{"compound": "MgZrN2", "space_group": "Pnma", "system": "copper atom occupying a magnesium lattice site, 1 out of 8", "method": "HSE", "remark": "doubtful", "computed largest gap near EF [eV]": 1.873}
{"compound": "orthorhombic AgCNS", "system": "bismuth atom occupying a silver lattice site, 1 out of 8", "lab value": "AgCNS (C2/c): band gap = 3.4 eV (powder, nanostructure, diffuse reflectance)", "method": "HSE", "computed largest gap near EF [eV]": 2.162, "computed E_LUMO − E_HOMO [eV]": 2.162}
{"compound": "ZnAl2Se3Te", "space_group": "P1", "system": "neutral aluminum vacancy (site 2 of 2), supercell of 35 atoms", "method": "GGA-PBEsol", "computed largest gap near EF [eV]": 1.017, "computed E_LUMO − E_HOMO [eV]": 0.000}
{"compound": "InAl3P2Sb2", "space_group": "Cmm2", "method": "AM05", "computed largest gap near EF [eV]": 0.545, "computed E_LUMO − E_HOMO [eV]": 0.545}
{"compound": "TeAsCl", "system": "two-dimensional crystal", "method": "HISS", "computed largest gap near EF [eV]": 2.780, "computed E_LUMO − E_HOMO [eV]": 2.780}
{"compound": "Hf3PtSe8", "space_group": "C2/m", "system": "neutral hafnium vacancy (site 1 of 2), supercell of 36 atoms", "method": "evGW@r²SCAN", "remark": "doubtful: the step to a band edge, which was taken from another method's bands, may not hold here", "computed largest gap near EF [eV]": 0.879, "computed E_LUMO − E_HOMO [eV]": 0.879}
{"compound": "CsRbSb2S4", "space_group": "C2", "system": "neutral Rb vacancy, 32-atom cell", "method": "TASK", "computed largest gap near EF [eV]": 2.874, "computed E_LUMO − E_HOMO [eV]": 0.000}
{"compound": "2H-CuAlO2", "space_group": "P63/mmc", "system": "Te substituting for Cu, 1 in 8", "method": "MS0", "computed largest gap near EF [eV]": 1.203, "computed E_LUMO − E_HOMO [eV]": 0.000}